Calculated properties

Calculations on the (11-20) surface of In3PAsSb (P3m1) (8.9 Å film) with PBE+D3(BJ) yield an ionization energy of 4.9 eV.
With GGA-PBEsol, we obtain for a (100)-oriented surface of orthorhombic Pd₂SnGe (Pmn2₁, #31) (slab thickness = 7.1 Å) (remark: doubtful) a density of states within about 0.2 eV of the Fermi level of 0.424 states/eV per atom.
With GGA-PBEsol, we obtain for a (0001) thin film of Mg₃Sn (about 13 Å thick, with cadmium in place of the outermost magnesium) a mean distance to the nearest neighbour of 3.088 Å, a height between the outermost atoms of 10.37 Å and a distance from a replaced site to the nearest atom of the rest of the film of 3.134 Å.
With GGA-PBEsol, we obtain for jacutingaite (Pt₂HgSe₃) a density of states within about 0.4 eV of the Fermi level of 0.181 states/eV per atom.
Calculations on monoclinic YSc₂AlN₄ (P2/m, #10) with r²SCAN yield a shear modulus (Hill average) of 136.6 GPa, a Young's modulus (Hill average) of 334.1 GPa, a Poisson's ratio (Hill average) of 0.223, a longitudinal speed of sound in a polycrystal of 9.052 km/s, a transverse speed of sound in a polycrystal of 5.402 km/s and an elastic Debye temperature of 786.0 K.
With HSEsol, we obtain for AlScO3 (P3m1) a calculated smallest direct gap of 5.179 eV.
Calculations on CsK3Tl4O4 (P1) with GGA-PBEsol yield a volume of 24 Å³/atom.
With LAK, we obtain for orthorhombic BiSbSn₂O₇ (Imma, #74) a mean electron mass of 0.41 m_e.
When ZrC (Fm-3m) is measured, the formation enthalpy is -44.1 kcal/mol (298 K). Calculations on rock-salt ZrC with PET-MAD-S 1.6 (machine-learned potential) yield an energy of formation of -1.1 eV/atom.
Calculations on monoclinic SnGe₂O₆ (C2, #5) with SevenNet-0 (machine-learned potential) yield a volume of 16 Å³/atom.
Calculations on a (010)-oriented surface of orthorhombic Hf₂Ta₃C₅ (Immm, #71) (slab thickness = 4.5 Å) with WC yield a work function of 3.1 eV.
Calculations on an ultrathin sheet of rhombohedral GeBi₂Se₄ (R3m, #160) (1L nanosheet) with LAK (remark: doubtful) yield an ionization energy of 5.9 eV.
With PET-OMat-S+D3(BJ) (machine-learned potential), we obtain for P at the C position in tetragonal Ti₂CO₂ (I4̄m2, #119) (1 of 5 replaced) a substitution energy of -1.4 eV.
Calculations on a (001)-oriented surface of tetragonal ZrTi₄N₅ (I4/m, #87) (slab thickness = 4.3 Å) with GGA-PBEsol (remark: doubtful) yield a density of states within about 0.2 eV of the Fermi level of 0.466 states/eV per atom.
As measured, undoped LiTaO3 (R3c) has a band gap of 4.64 eV (optical absorption edge). Calculations on Hf substituting for Ta in ferroelectric LiTaO3 (R3c) (1 in 8) with GGA-PBE yield a calculated widest gap near the Fermi level of 3.617 eV and a calculated gap between filled and empty levels of 0.000 eV.
Calculations on orthorhombic Ga₂Al₃P₂As₃ (Imm2, #44) with HSE06+D3(BJ) yield a calculated smallest direct gap of 2.030 eV.